Calculated properties

Experiment gives Nb4N5 (I4/m) a volume of 11.28 Å³/atom (diffraction). With DFT (PBEsol), we obtain for Nb4N5 (space group I4/m) a V/N of 11 Å³ per atom.
Calculations on In2ScS4 (space group Imma) with MACE-MPA-0 (machine-learned potential) yield a V/N of 24 Å³ per atom.
Calculations on InGeTe3 (space group R-3) (-3% biaxial strain in the (0001) plane) with HSE06+D3 yield a V/N of 31 Å³ per atom.
With r2SCAN meta-GGA, we obtain for ordered Hf1.5Zr0.5C (space group Pm) (+2% axial strain in the [010] direction) a V/N of 17 Å³ per atom.
Calculations on VLiSe2 (space group R3m) (under biaxial strain of -0.75% in the (0001) plane) with DFT (PBEsol) yield a V/N of 16 Å³ per atom.
With r2SCAN meta-GGA, we obtain for K2N2Cl (space group C2/m) a V/N of 23 Å³ per atom.
Calculations on Ga2In2P3As (space group Pm) with PET-MAD-S 1.6 (machine-learned potential) yield a V/N of 24 Å³ per atom.
With r2SCAN meta-GGA, we obtain for TaLuS4 (space group P2/c) a V/N of 21 Å³ per atom.
Calculations on Sn2VSe6 (space group C2/m) (+1% axial strain in the [010] direction) with r2SCAN+D3(BJ) yield a V/N of 24 Å³ per atom.
Calculations on TiSiSe (space group P4/nmm) with r2SCAN meta-GGA (remark: doubtful: it relaxed to a cell whose proportions differ from the given one's by over 8%) yield a V/N of 17 Å³ per atom.
With r2SCAN meta-GGA, we obtain for Zr2N2Te (space group P-3m1) a V/N of 17 Å³ per atom.
With PET-OMat-S (machine-learned potential), we obtain for Ir4Pt5 (space group I4/mmm) a V/N of 15 Å³ per atom.
With HSE06+D3, we obtain for CSe2 (space group P42/mnm) (P = 2 GPa, starting from P41212) a V/N of 27 Å³ per atom.
Calculations on MnCo (space group P3m1) (under biaxial strain of +1.2% in the (10-10) plane) with MEAM (force field) yield a V/N of 12 Å³ per atom.
With DFT (PBEsol), we obtain for AgHfLaN (space group Cmcm) a V/N of 19 Å³ per atom.
With HSE06+D3, we obtain for Bi2SrO4 (space group C2/m) (under biaxial strain of -1% in the (100) plane) a V/N of 19 Å³ per atom.
Measurements on unstrained TeO2 (Pbca) find a volume of 15.36 Å³/atom (diffraction). With r2SCAN+D3(BJ), we obtain for beta-TeO2 (space group Pbca) (+1.6% axial strain in the [001] direction) a V/N of 15 Å³ per atom.
Calculations on Au3Nb4 (space group P6/mmm) with PET-MAD-S 1.6 (machine-learned potential) yield a V/N of 18 Å³ per atom.
With PET-MAD-S 1.6 (machine-learned potential), we obtain for SrLa2Cu3Ag3 (space group P-62m) (-1.6% uniaxial strain along [11-20]) a V/N of 23 Å³ per atom.
In experiments on C6H8N2O2 (P21/c) at ambient pressure, the volume is 9.13 Å³/atom (100 K, diffraction). Calculations on C6H8N2O2 (space group P21/c) (P = 0.5 GPa) with HSE06+D3 yield a V/N of 8 Å³ per atom.
With DFT (PBEsol), we obtain for InZn5Sc6 (space group Cmmm) a V/N of 19 Å³ per atom.
With DFT (PBEsol), we obtain for Mo2NbSiN2 (space group P4mm) a V/N of 12 Å³ per atom.
Calculations on CdPb3Se4 (space group P4/mmm) (-1.5% axial strain in the [110] direction) with GFN1-xTB (tight binding) yield a V/N of 25 Å³ per atom.
When unstrained CuCsBr3 (C2221) is measured, the volume is 30.98 Å³/atom (diffraction). Calculations on CuCsBr3 (space group I4/mmm) (+0.8% axial strain in the [001] direction) with r2SCAN meta-GGA yield a V/N of 31 Å³ per atom.
In the lab, ZrBa2O4 (I4/mmm) shows a volume of 17.16 Å³/atom (diffraction). Calculations on Ruddlesden-Popper ZrBa2O4 (space group I4/mmm) with SevenNet-l3i5 (machine-learned potential) yield a V/N of 18 Å³ per atom.
With HISS, we obtain for Hf3Te (space group I-4) a V/N of 22 Å³ per atom.
Calculations on VW3S6Se2 (space group P3m1) (P = 2 GPa) with r2SCAN+D3(BJ)-ATM yield a V/N of 18 Å³ per atom.
Calculations on BiTeSe3 (space group P21/m) (P = 2 GPa) with DFT (PBEsol) yield a V/N of 28 Å³ per atom.
Calculations on In3Ni2Ti3 (space group P-62m) with SevenNet-0 (machine-learned potential) yield a V/N of 17 Å³ per atom.
With vdW-DF3-opt2, we obtain for Hg4MgS4Se (space group Imm2) a V/N of 26 Å³ per atom.
With DFT (PBEsol), we obtain for CoU2S5 (space group C2/c) (under biaxial strain of +1.5% in the (001) plane) a V/N of 18 Å³ per atom.
Calculations on BaZrTiO5 (space group C2/c) with MACE-MPA-0 (machine-learned potential) yield a V/N of 16 Å³ per atom.